Computed values

crystal	symmetry	case	observed	functional	remark	result
PbSb2O6	P-31m	at 6 GPa	PbSb2O6 (PbSb2O6 type, P-31m) at ambient pressure: a = 5.3, c = 5.37 Å	PBEsol	-	length of lattice vector a 5.295 angstrom; c lattice constant 5.136 angstrom; crystal density 7.279 g cm⁻³; mean NN distance 2.050 angstrom; minimum first-shell distance around Pb 2.483 angstrom; longest Pb–neighbour distance in the first coordination sphere 2.483 angstrom
AlB2-type ScB2	P6/mmm, No. 191	-	volume 10.08 Å³/atom (diffraction)	PBEsol	-	volume per atom 9.9 Å³ per atom
WTaNb2C4	P4/mmm, No. 123	-	-	PBE	doubtful	DOS near E_F (about ±0.2 eV) 0.374 states/eV per atom
ScGaN2	P3m1, No. 156	-2% biaxial strain in the (0001) plane	-	PBEsol	-	transverse wave speed c_T in a polycrystalline solid 3.462 km/s; θ_D^el 499.1 K